First-principles data

Formula	Space group	Case	Functional	Result	measured
Li₂HfTeO₆	R3	-	DFT-r2SCAN	calculated maximum bandgap in the neighbourhood of the Fermi energy 3.963 eV; calculated energy of the lowest unoccupied state relative to the highest occupied state 3.963 eV	band gap = 3.98 eV (powder)
Mg2ZrTiN4	P2/m	Nb substituting for Zr, 1 in 4	DFT-HSE06	calculated maximum bandgap in the neighbourhood of the Fermi energy 1.304 eV; calculated energy of the lowest unoccupied state relative to the highest occupied state 0.000 eV	-
NaSr₄B₃N₆	Im3̄m	-	DFT-HSE06	calculated maximum bandgap in the neighbourhood of the Fermi energy 3.111 eV; calculated energy of the lowest unoccupied state relative to the highest occupied state 3.111 eV	-
barium tungsten oxide BaWO₄	C2/c	antimony at the tungsten position, 1/4 substitution	vdW-DF	calculated maximum bandgap in the neighbourhood of the Fermi energy 3.950 eV; calculated energy of the lowest unoccupied state relative to the highest occupied state 0.000 eV	-
scandium gallium aluminum nitride Sc₂Ga₂AlN₅	C2/m	-	DFT-HSE06	calculated maximum bandgap in the neighbourhood of the Fermi energy 2.771 eV; calculated energy of the lowest unoccupied state relative to the highest occupied state 2.771 eV	-
β-Y₂Si₂O₇	-	strontium at the yttrium position, 1/6 substitution	DFT-HSE06	calculated maximum bandgap in the neighbourhood of the Fermi energy 5.812 eV; calculated energy of the lowest unoccupied state relative to the highest occupied state 0.402 eV; net magnetic moment of the simulation cell (spin only) 1 μB; largest on-site spin moment 0.292 μB	-
scheelite LuPO₄	-	-	HISS	calculated maximum bandgap in the neighbourhood of the Fermi energy 8.914 eV; calculated energy of the lowest unoccupied state relative to the highest occupied state 8.914 eV	LuPO4 (I41/amd): band gap = 8.3 eV
CaGeO3 perovskite	Pnma	-	RS-DDH	calculated maximum bandgap in the neighbourhood of the Fermi energy 4.645 eV; calculated energy of the lowest unoccupied state relative to the highest occupied state 4.645 eV	-